First-principles data

MACE-MPA-0 (machine-learned potential) gives C15 Mo$_2$Zr a volume per atom of 18.3 Å3/atom. Experimentally, Mo2Zr (Fd-3m) has a volume of 18.20 Å³/atom (diffraction).
MACE-MPA-0 (machine-learned potential) gives Cs$_2$HgS$_4$Sn in C2 a volume per atom of 33.8 Å3/atom.
r2SCAN meta-GGA predicts that CHf$_3$Si in Cmcm (-1.6% biaxial strain parallel to (001)) has an a of 3.365 angstrom, a unit cell dimension b of 10.86 angstrom, a unit-cell edge length c of 8.754 angstrom, a density ρ of 11.95 g/cm^3, a mean nearest-neighbour distance of 2.349 angstrom and a min. Hf–1NN distance of 2.259 angstrom.
r2SCAN+D3(BJ) predicts that C$_4$H$_{16}$B$_5$NO$_{11}$ in P1 (-1.5% biaxial strain parallel to (001)) has an elastic strain energy of 0.319 meV per atom and a mean in-plane normal stress in the tension-positive convention of -0.450 GPa.
DFT (PBEsol) gives AgCrLiO$_4$ in I$\bar{4}$ (remark: doubtful) an orientationally averaged effective hole mass (harmonic average) of 7.077 m_0.
DFT (PBEsol) gives HfNbMn2 in P4/mmm an a of 3.065 angstrom, a unit-cell edge length c of 6.146 angstrom, a density ρ of 10.96 g/cm^3 and a mean nearest-neighbour distance of 2.638 angstrom.
r2SCAN+rVV10 gives CsCl-type RhIn in Pm-3m (+1.5% uniaxial strain along [111], other dimensions held) a DOS within ~0.2 eV of E$_F$ of 0.589 states/eV per atom, a Fermi-surface average of v$_F$ of 3.876 10⁵ m/s, an elastic strain energy of 3.092 meV per atom and a stress along the uniaxial loading direction (positive for tension) of 3.991 GPa.
rev-vdW-DF2 gives PS$_4$Sc in P$\bar{1}$ (-2.25% biaxial strain parallel to (001)) an elastic strain energy of 6.116 meV per atom and a mean in-plane normal stress in the tension-positive convention of -1.988 GPa.
r2SCAN meta-GGA gives EuPd6Bi in Cmmm a magnetization M of 0.83 μB/atom.
DFT (PBEsol) predicts that L12 Ni$_3$Pt (+2% biaxial strain parallel to (111)) has an orbital moment m$_{orb}$ of the most strongly magnetic element of 0.026 Bohr magnetons, an elastic strain energy of 12.45 meV per atom and a mean in-plane normal stress in the tension-positive convention of 8.347 GPa.
r2SCAN meta-GGA gives L12 YPt3 in Pm-3m a volume per atom of 17.2 Å3/atom. Experimentally, YPt3 (Pm-3m) has a volume of 16.84 Å³/atom (diffraction).
PET-OMAD-S (machine-learned potential) predicts that InNTi$_2$ MAX phase (-1.5% biaxial strain parallel to (0001)) has an elastic strain energy of 4.846 meV per atom and a mean in-plane normal stress in the tension-positive convention of -3.955 GPa.
HSE06+D3(BJ) gives C20H14F4O4 in P-1 (at 2 GPa) a theoretical minimum direct band gap of 3.485 eV.
HSE06 hybrid DFT gives Al$_3$O$_2$SY$_9$ in P$\bar{3}$m1 a theoretical band-gap energy of 0.00 eV.
MS-B86bl predicts that CdF$_3$Na in Pm$\bar{3}$m has an E$_f$ of -2.13 eV per atom.
MACE-MPA-0 (machine-learned potential) gives BiNiRhSbSr in P4/nmm (+4.5% [100]/[001] shear strain) an elastic strain energy of 3.354 meV per atom and a σ$_{shear}$ of 1.139 GPa.
optPBE-vdW predicts that CuIr$_3$La$_2$Tl$_4$ in P$\bar{4}$m2 has an E$_f$ of -0.08 eV per atom.
r2SCAN meta-GGA gives GdCo2Ge2 in I4/mmm (+1.5% shear strain between [001] and [100]) (remark: doubtful) a DOS within ~0.4 eV of E$_F$ of 0.495 states/eV per atom, an elastic strain energy of -5.561 meV per atom and a σ$_{shear}$ of 1.455 GPa.
HSE06+BSE predicts that cubic perovskite O$_3$SiSr has a n(589 nm) with excitonic effects of 1.980. In experiments on O3SiSr (monoclinic), the refractive index is 1.637 (at 589 nm, larger of two listed indices).
r2SCAN meta-GGA predicts that Cu$_2$Ga$_2$S$_5$Zn in Cm (-1.2% biaxial strain parallel to (010)) has an effective mass of electrons of 0.19 m_0.
r2SCAN meta-GGA gives Au$_2$InSb in P2$_1$/m (ordering with P21/m symmetry, 60% of pairs unlike) a volume per atom of 22.0 Å3/atom.
PBEsol+DMFT gives I$_6$MnRb$_2$ in Fm$\bar{3}$m (lattice fixed to that of K$_2$MnI$_6$) a theoretical band-gap energy of 0.43 eV.
DFT (PBEsol) gives CsH$_3$Sr in Pm$\bar{3}$m (+1% [001] uniaxial strain) (remark: without LO-TO splitting) a highest optical phonon frequency at Γ of 1065 cm-1.
r2SCAN meta-GGA gives Al$_3$NiPt$_2$ in P$\bar{4}$m2 (at a pressure of 16 GPa) an a of 3.936 angstrom, a unit-cell edge length c of 5.832 angstrom, a density ρ of 9.737 g/cm^3, a mean nearest-neighbour distance of 2.448 angstrom, a min. Ni–1NN distance of 2.452 angstrom and a longest Ni–X distance (X = first-shell neighbor) of 2.452 angstrom.